AgAu₂Cu₂In [I4mm] | DFT (PBEsol) | mean atomic volume: 17 A^3/atom
IrRh [Pmmm] | PET-OMat-S (machine-learned potential) | mean atomic volume: 14 A^3/atom
Al2B3N5 [Cm], -3% biaxial strain in the (001) plane | DFT (PBE) | mean atomic volume: 8 A^3/atom
F₃MoN₃W [Cm] | PET-OMat-S (machine-learned potential) | mean atomic volume: 16 A^3/atom
InGa2AlSb4 [Cm], at 6 GPa | DFT (PBE) | mean atomic volume: 28 A^3/atom
ordered Rb₀.₅K₀.₅Br₀.₅I₀.₅ [P4/mmm], (001) plane strained biaxially by +3.6% | DFT (PBE) | mean atomic volume: 48 A^3/atom
GaLaO₆Sc₂ [R3] | DFT (PBE) | mean atomic volume: 12 A^3/atom
LaMnO₃ [Pm-3m] | SevenNet-0 (machine-learned potential) | mean atomic volume: 12 A^3/atom; vs expt.: LaMnO3 (Pnma): volume 12.14 Å³/atom (diffraction)
GeO2 [C2] | DFT-LDA | mean atomic volume: 18 A^3/atom; vs expt.: GeO2 (P42/mnm): volume 9.26 Å³/atom (diffraction)
ordered In₀.₅GaAl₀.₅Se₃ [R3] | DFT (PBEsol) | mean atomic volume: 22 A^3/atom
Ir₂Ni [Immm] | DFT (PBEsol) | mean atomic volume: 13 A^3/atom
ordered GaTe₀.₅Se₀.₅ [P3m1], (0001) plane strained biaxially by +0.8% | PET-OMat-S+D3(BJ) (machine-learned potential) | mean atomic volume: 27 A^3/atom
Ge₃Nb₅ [I4/mcm] | DFT (PBE) | mean atomic volume: 17 A^3/atom
ordered PbMgS₁.₇₅Se₀.₂₅ [Cm], (100) plane strained biaxially by +0.5% | DFT (PBEsol) | mean atomic volume: 27 A^3/atom
AlAs₃In₂ [P3m1] | DFT (PBE) | mean atomic volume: 28 A^3/atom
double perovskite CrFeLa₂O₆ [R-3] | MACE-MPA-0+D3(BJ) (machine-learned potential) | mean atomic volume: 12 A^3/atom